DFT results

Mo3WS8 in Pmm2 | r2SCAN+rVV10 | calculated smallest direct gap: 1.548 eV
Zn2MgO3 in Cm, +2% strain along [010], no Poisson relaxation | DFT (PBE) | calculated smallest direct gap: 1.361 eV [experiment: Zn2MgO3 (alloy, P63mc): band gap = 3.99 eV (film, optical transmission)]
AlBiO3 in R-3, +2.4% biaxial strain in the (0001) plane, other dimensions held | HSE06@PBE | calculated smallest direct gap: 4.459 eV
BiSbTe3 in Cc | HSE06@PBE | calculated smallest direct gap: 0.925 eV
antifluorite lithium telluride | DFT (PBE) | calculated smallest direct gap: 3.155 eV
HfSi3O8 in Immm, fixed GeSi3O8 cell | r2SCAN+rVV10 | calculated smallest direct gap: 4.527 eV
SnHf3O8 in Pmm2 | GW (G0W0 from PBE) | calculated smallest direct gap: 4.410 eV
Li2TiO3 in C2/c, on the lattice of Li2ZrO3 | mBJ | calculated smallest direct gap: 3.313 eV
Ge5SiN8 in F-43m, -3% biaxial strain in the (001) plane, other dimensions held | DFT (PBE) | calculated smallest direct gap: 1.927 eV
tetragonal BaO2 in I4/mmm | HSE06@PBE | calculated smallest direct gap: 3.888 eV
SnHfSr2O6 in I4/m, -1.5% (001) biaxial strain | HSE06@PBE | calculated smallest direct gap: 6.237 eV
NaCl-type strontium oxide, pressurized to 20 GPa | DFT (PBE) | calculated smallest direct gap: 3.134 eV [experiment: SrO (NaCl structure, Fm-3m) at ambient pressure: smallest direct gap = 5.79 eV (2 K, at X)]
AlGa2P3 in P3m1 | GW (G0W0 from PBEsol) | calculated smallest direct gap: 2.738 eV
Al8As7Sb in Pm, +2% (001) biaxial strain | DFT (PBEsol) | calculated smallest direct gap: 1.142 eV
ZrHf3O8 in P-4m2, +3% (100) biaxial strain | DFT-LDA | calculated smallest direct gap: 4.179 eV
Al3GaIn2N6 in Cm, -1.5% (001) biaxial strain | PBE+D3 | calculated smallest direct gap: 1.566 eV
GeSi5 in Imm2, +3% uniaxial strain along [001], other dimensions held | HSE06@PBE | calculated smallest direct gap: 1.740 eV
Hg4SSe2Te in P3m1 | PBE0 | calculated smallest direct gap: 0.683 eV
bismuth tantalate in Cmmm | HSE06 hybrid DFT | calculated smallest direct gap: 2.972 eV [experiment: BiTaO4 (P-1): band gap = 2.77 eV (powder, UV-visible diffuse reflectance)]
Pt4SnSe10, two-dimensional structure, in-plane ε_xx = ε_yy = +2% | DFT (PBEsol) | calculated smallest direct gap: 1.115 eV
zinc oxide, two-dimensional structure, in-plane ε_xx = ε_yy = +3% | r2SCAN meta-GGA | calculated smallest direct gap: 3.406 eV
HgMg3STe3 in P3m1 | DFT (PBE) | calculated smallest direct gap: 0.505 eV
MgZnHf2O6 in R3, +0.5% biaxial strain in the (11-20) plane | DFT (PBEsol) | calculated smallest direct gap: 4.162 eV
tungsten ditelluride, two-dimensional structure | SCAN | calculated smallest direct gap: 1.191 eV